Mg3VO2N2 (R-3m); r²SCAN, from the optical spectrum; plasma energy of the free electrons: 0.93 eV
Cs2BeSnTe4 (Fddd); HSE; computed least direct gap: 1.89 eV; computed band gap with spin-orbit coupling: 1.63 eV
Ti3O3N2 (Cmcm); r²SCAN; lattice thermal conductivity along a at 300 K by the Boltzmann equation in r2SCAN: 10.54 W/(m K); lattice thermal conductivity along b at 300 K by the Boltzmann equation in r2SCAN: 8.84 W/(m K); lattice thermal conductivity along c at 300 K by the Boltzmann equation in r2SCAN: 10.78 W/(m K); free path beyond which half of the heat is carried at 300 K by the Boltzmann equation in r2SCAN: 55.7 nm; mean lattice thermal conductivity with one isotope of each element at 300 K by the Boltzmann equation in r2SCAN: 10.08 W/(m K); share of the heat-carrying phonons' scattering that is by four-phonon collisions at 300 K by the Boltzmann equation in r2SCAN: 7.0 %
ScCoSn (P-62m), double counting: fixed, bands: r2scan, kelvin: 600; r²SCAN+DMFT at 600 K with a fixed double counting; resistivity's change with a tenth of the assumed scattering rate: 82 %
Zn2(SeO3)F2 (Pnma); Boltzmann equation in the hybrid HSE06; share of the lattice thermal conductivity that is tunnelling between modes at 300 K by the Boltzmann equation in HSE06: 18.71 %; ratio of the best direction's lattice thermal conductivity to the worst's at 300 K by the Boltzmann equation in HSE06: 1.52; lattice thermal conductivity in its worst direction at 300 K by the Boltzmann equation in HSE06: 2.28 W/(m K); mean width of the phonons, as a share of their frequency, at 300 K by the Boltzmann equation in HSE06: 3.60 %; mean lattice thermal conductivity in HSE06 at 300 K: 2.7 W/(m K)
TlAlGeSiO6 (I41/a), (100) surface; r²SCAN; surface energy: 1.0 J/m2
Sc3TiN3 (Cm), spin-orbit: if heavy; isotropic Eliashberg theory in r²SCAN; superconducting temperature by isotropic Eliashberg theory in r2SCAN, with any correction for spin-orbit coupling: 1.0 K
LaTi(BO3)2 (P21/m), temperature: 300; r²SCAN+U; share of the heat-carrying phonons' scattering that is by four-phonon collisions at 300 K by the Boltzmann equation in r2SCAN+U: 12.7 %; free path beyond which half of the heat is carried at 300 K by the Boltzmann equation in r2SCAN+U: 9.8 nm
YNi4As2 (P4_2/mnm); phonons alone in r²SCAN, at 300 K; mean free path of electrons at 300 K in r2SCAN: 4.7 nm
Ca4ZrTi3Si4O20 (P-1); PBE0; computed band gap: 5.7 eV
ZrTeS (C2/m), temperature: 600, bands: hse06, doping: 20; Boltzmann transport at a constant relaxation time (r²SCAN's bands fitted to HSE06's, with spin-orbit coupling); Seebeck coefficient with 10²⁰ electrons per cm³ at 600 K from the bands alone: -213 μV/K; conductivity mass with 10²⁰ electrons per cm³ at 600 K: 0.76 mₑ; complexity factor with 10²⁰ electrons per cm³ at 600 K: 2.9; peak power factor with electrons at 600 K for 10 fs: 26.3 μW/(cm K²); peak power factor with electrons at 600 K for 10 fs along the best axis: 47.9 μW/(cm K²); ratio of the best axis's peak power factor with electrons at 600 K to the worst axis's at that doping: 6.7
Sn3Ge (Pna21), temperature: 300, bands: hse06, doping: 20; Boltzmann transport in two models of scattering (r²SCAN's bands fitted to HSE06's, with spin-orbit coupling); two-signed Seebeck coefficient at 300 K: 0.0 μV/K
Ca2ZnSiTe (P6_3/mmc), temperature: 300, mass of: Zn, mass: 24.3; Boltzmann equation in r²SCAN, with Zn's mass set to 24.3 (remark: without scattering by electrons); lattice thermal conductivity along b at 300 K by the Boltzmann equation in r2SCAN, with one element's mass changed: 5.28 W/(m K); lattice thermal conductivity along c at 300 K by the Boltzmann equation in r2SCAN, with one element's mass changed: 3.49 W/(m K)
CaCoH3 (Pm-3m); r²SCAN; energy of formation: -0.5 eV/atom
stannite Cu2CdSiTe4, temperature: 900, bands: hse06, carriers: electrons, doping: 19; perturbation theory (r²SCAN); electronic permittivity, as AMSET was given it: 10.8
Ru2VIn (Fm-3m); r²SCAN+rVV10; net moment: 0.0 μB/atom
Ba2Ca2Zn3As3F5 (P4/nmm); HSE; computed band gap: 0.7 eV
Li3Mn3Sn2 (Pn-3m); r²SCAN; bulk modulus: 52 GPa
Tm3As2S3 (I4/mmm); the Hubbard-I limit (on PBEsol, with multiplets scaled to measurement); f ion's valence in the Hubbard-I limit: 3; energy to bring an electron from the filled bands into the f shell, in the Hubbard-I limit: 2.9 eV
Hf2Te3 (R-3); r²SCAN+rVV10; volume: 28 Å³/atom
Nd10Bi5O11 (I4/m); r²SCAN+rVV10 (remark: 4f moments left out; the magnetic order is undecided); net moment: 0.0 μB/atom
LiSc2MgZn2Ga4Al14 (P4mm); r²SCAN; density: 3.83 g/cm³; energy above competing phases: 62 meV/atom; cohesive energy: 3.33 eV/atom; states at Fermi level: 0.35 per eV per atom
ScMo3C3 (Pm-3m); r²SCAN; energy of formation: -0.2 eV/atom
Cd4ZnO5(11-20) surface (R3m); r²SCAN; surface energy: 0.8 J/m2
CeTa3S6 (R32); HSE; computed band gap: 1.2 eV
MgIn2O4 (R3m); r²SCAN; shear modulus: 50 GPa; Young's modulus: 134 GPa
Be6GeO8 (P-42m), temperature: 300; r²SCAN; lattice thermal conductivity along c at 300 K by the Boltzmann equation in r2SCAN: 56.25 W/(m K); rise in the lattice thermal conductivity in r2SCAN at 300 K with one isotope of each element: 6.1 %
ScGaAs2 (Pmc2_1); an optimally tuned hybrid (PBE-based, with a spin-orbit correction); computed excess of the least direct gap over the band gap, by the optimally tuned hybrid: 0.33 eV
AuGa2Te4 (R-3m); optB86b-vdW; net moment: 0.0 μB/atom
Co7O8 (P1); r²SCAN+U; bulk modulus: 103 GPa
NiAgAl2 (Fm-3m); r²SCAN; energy of formation: -0.2 eV/atom
NaCoGe2O6 (Cm); r²SCAN; volume: 12 Å³/atom